Computed values

ZrZnGa2 [P4/mmm, tetragonal]; PBEsol; near-Fermi-level density of states (DOS, window half-width ≈ 0.4 eV): 0.254 states/eV per atom; polycrystalline shear modulus in the Voigt-Reuss-Hill approximation: 76.41 GPa; Young's modulus (Voigt–Reuss–Hill average): 187.9 GPa; C11: 212.5 GPa; C12: 64.06 GPa; C13: 65.64 GPa
Ag2In2SO3 [Pm], neutral Ag vacancy (next to 1 O and 1 S), 32-atom cell, from the pure elements; HSE06 (remark: doubtful: it includes the strain energy of another functional's geometry); E_f: 0.45 eV
Sc3Se2S [Immm], (001) surface, 17.1 Å film; HISS; electron work function: 2.97 eV
Sn2NiF6 [P-3, trigonal]; PBEsol; E_form: -1.98 eV atom⁻¹
AuAsTe [Pnma], neutral Te vacancy, 24-atom cell; revTPSS; near-Fermi-level density of states (DOS, window half-width ≈ 0.4 eV): 0.352 states/eV per atom
Sr2Pt4Ga3As [C222, orthorhombic], neutral interstitial Pt (Pt_i), 30-atom supercell, elemental reference states; r2SCAN+SOC (remark: doubtful: it includes the strain energy of another functional's geometry); E_f: 1.14 eV
Ni2Cu13 [P-1], (010) surface, 10.7 Å film; PBEsol; electron work function: 4.68 eV
MgNb2Ir2(1 0 0) surface [P4/mbm, tetragonal], 3.8 Å thin film; r2SCAN+SOC; near-Fermi-level density of states (DOS, window half-width ≈ 0.2 eV): 1.380 states/eV per atom
NbWS3Te [Pmm2, orthorhombic], Al replacing W (Al_W) (10-fold site), on 1 of 4 sublattice sites; r2SCAN+rVV10; lattice constant a: 3.264 Å; lattice constant b: 13.01 Å; lattice parameter c: 5.899 Å; average distance from the impurity site to the 2 nearest atoms: 2.293 Å; volume change per atom: 0.149 %
CoNi2B [Cmcm, orthorhombic]; MACE-MPA-0 (machine-learned potential); polycrystalline shear modulus in the Voigt-Reuss-Hill approximation: 80.00 GPa; Young's modulus (Voigt–Reuss–Hill average): 213.8 GPa; ν_H: 0.337; longitudinal acoustic velocity (polycrystalline average): 6.247 km s⁻¹; polycrystalline transverse sound velocity: 3.100 km s⁻¹; Debye temperature derived from elastic moduli: 492.0 K
Cu3Si [Pm-3m, cubic]; r²SCAN; volume: 11.6 Å^3/atom
HfTi2C [Cmmm], neutral Hf vacancy, 36-atom cell, from the pure elements; PBEsol; E_f: 5.01 eV
AgAlSe2 [Fdd2, orthorhombic]; r²SCAN; volume: 24.6 Å^3/atom; vs experimental value: AgAlSe2 (I-42d): volume = 23.83 Å³/atom (diffraction)
Ge3C(11-20) surface [R-3m, rhombohedral], 9.1 Å thin film; LDA (remark: doubtful: it includes the strain energy of another functional's geometry); surface energy: 0.89 J m⁻²
Nb5Cu(1 1 0) surface [P4/mmm, tetragonal], 9.3 Å thin film; r²SCAN; electron work function: 4.47 eV
MoO3-II, Bi replacing Mo (Bi_Mo), 25% Bi-doped; r²SCAN; total spin moment per cell: 1 μB
Cd3Hg5Se8 [Pm, monoclinic]; HISS; theoretical largest spacing between adjacent energy levels near the Fermi level: 0.755 eV; theoretical HOMO-LUMO gap: 0.755 eV
Ag4Al2Ga [Pm, monoclinic]; HSE06; volume: 17.1 Å^3/atom
Ba3Pd7In2(1 0 0) surface [C2/m, monoclinic], 14.0 Å thin film; r²SCAN; surface energy: 0.87 J m⁻²
Ba3LaAg4 [P4/mmm], (110) surface, 13.9 Å film; HISS; electron work function: 2.47 eV
La2Rh3AuSb4 [P-4m2, tetragonal], neutral Au on the Sb site (Au_Sb) (site 3 of 3), supercell size: 30 atoms; PBEsol; near-Fermi-level density of states (DOS, window half-width ≈ 0.4 eV): 0.536 states/eV per atom
Bi4MoWO12 [C2, monoclinic]; PET-OMat-S (machine-learned potential); incompressibility: 62 GPa
TiMoAl6 [P4/mmm, tetragonal]; r2SCAN-L; near-Fermi-level density of states (DOS, window half-width ≈ 0.4 eV): 0.338 states/eV per atom
AlIn4P2Sb3 [Cm]; HSE06; theoretical electronic band gap: 0.54 eV